Computed values

In experiments on Mn4Al11 (P-1), the formation enthalpy is -318.1 kJ/mol. We ran DFT (r2SCAN) on Mn4Al11 intermetallic (space group P-1, no. 2) and found that its ΔH_f is -0.22 eV atom⁻¹.